Sr2PbTiO6 in P21/c, no. 14; DFT (r2SCAN); cell volume per atom 13.3 Å3/atom
Ba6SrBi3F8 in P4mm, no. 99; r2SCAN+rVV10; cell volume per atom 25.7 Å3/atom
MgSi8C8 in R-3m, no. 166; DFT (r2SCAN); cell volume per atom 10.6 Å3/atom
Zr3Nb13 in Pm-3m, no. 221; DFT (r2SCAN); cell volume per atom 18.8 Å3/atom
GdIn3O6 in Ia-3; DFT (r2SCAN); cell volume per atom 13.8 Å3/atom
LiBa2AgB2S6 in P21/c; hybrid DFT (HSE06); cell volume per atom 24.0 Å3/atom
TaMoN2 in P-6m2, no. 187; DFT (r2SCAN); cell volume per atom 10.4 Å3/atom
Bi6IrO12 in R-3, no. 148; DFT (r2SCAN); cell volume per atom 15.2 Å3/atom
K3InP2 in Ibam, no. 72; hybrid DFT (HSE06); cell volume per atom 31.7 Å3/atom
AgAlO2 in P63/mmc; DFT (r2SCAN); cell volume per atom 11.0 Å3/atom; vs experimental value: volume 11.09 Å³/atom (diffraction)
NiZr(BO3)2 in R-3, no. 148; DFT (r2SCAN); cell volume per atom 9.7 Å3/atom
ZnPt3O7 in Pmn21; DFT (r2SCAN); cell volume per atom 11.9 Å3/atom
hexagonal BaZrSe3 in P63/mmc; r2SCAN+rVV10; cell volume per atom 28.4 Å3/atom
Rb6BaSnNb6O21 in R3; DFT (r2SCAN); cell volume per atom 13.6 Å3/atom
Na4C4As in P-3m1, no. 164; DFT (r2SCAN); cell volume per atom 19.9 Å3/atom
K5La3As2S2 in P-3m1, no. 164; r2SCAN+rVV10; cell volume per atom 41.8 Å3/atom
ordered Ga0.25Al0.75 in P63/mmc, no. 194; DFT (r2SCAN); cell volume per atom 16.2 Å3/atom
Nb2VO3 in P4/mmm, no. 123; r2SCAN+U; cell volume per atom 12.0 Å3/atom
BaAg4Al4 in I422; DFT (r2SCAN); cell volume per atom 21.7 Å3/atom
NaSrAu2Sb2 in P-3m1, no. 164; DFT (r2SCAN); cell volume per atom 27.9 Å3/atom
Hf2NbCu in P4/mmm, no. 123; DFT (r2SCAN); cell volume per atom 18.3 Å3/atom
In2Te3Se2 in C2/m, no. 12; r2SCAN+rVV10; cell volume per atom 31.1 Å3/atom
PbPo in P63/mmc; r2SCAN+rVV10; cell volume per atom 36.7 Å3/atom; vs experimental value: PbPo (Fm-3m): volume 35.77 Å³/atom (diffraction)
Pd2TeS in P-4m2; DFT (r2SCAN); cell volume per atom 23.1 Å3/atom